Computed values

BaMg2Zn2 (space group I4/mmm)
functional: PET-MAD-S 1.6 (machine-learned potential)
bulk modulus: 31 GPa

NbCrBa₂O₆ (space group Fm-3m)
functional: DFT (LDA)
remark: not the ground state
net magnetization: 0.30 μB/atom

PbSn₄SeTe₄ (space group R3m)
functional: DFT-r2SCAN
formation energy per atom: -0.34 eV atom⁻¹

Si7C (space group P-4m2), at 15 GPa
functional: GFN1-xTB (tight binding)
V/N: 16.9 Å³ per atom

InLaSe₂ (space group R3m), on the lattice of YInSe2
functional: DFT-r2SCAN
lowest optical phonon frequency at Γ (imaginary shown as negative): 50.73 cm-1

HgZn3S2Se2 (space group P3m1)
functional: M11-L
hole eff. mass (directional harmonic avg.): 0.412 m_e

In₄SSe (space group C2/m)
functional: r²SCAN+rVV10
formation energy per atom: -0.40 eV atom⁻¹

Hf2ZrInC (space group P4/mmm)
functional: SG4
V/N: 18.1 Å³ per atom

LiRhSe2 (space group R-3m)
functional: MS0
computed minimum vertical band gap: 1.413 eV

orthorhombic perovskite ZrSrO₃ (space group Pnma), -1% biaxial strain in the (001) plane
functional: rigid-ion Morse (force field)
V/N: 13.9 Å³ per atom
measured: unstrained ZrSrO3 (Pnma): volume = 13.79 Å³/atom (diffraction)

V₂Sr₃O₈ (space group R-3m), -3% biaxial strain in the (10-10) plane
functional: LC-ωPBE
computed minimum vertical band gap: 11.05 eV
measured: unstrained V2Sr3O8 (R-3m): band gap = 3.45 eV (powder, 295 K, UV-visible diffuse reflectance)

Cd2Mg5Te7 (space group R3m)
functional: DFT-r2SCAN
electron effective mass: 0.17 m_e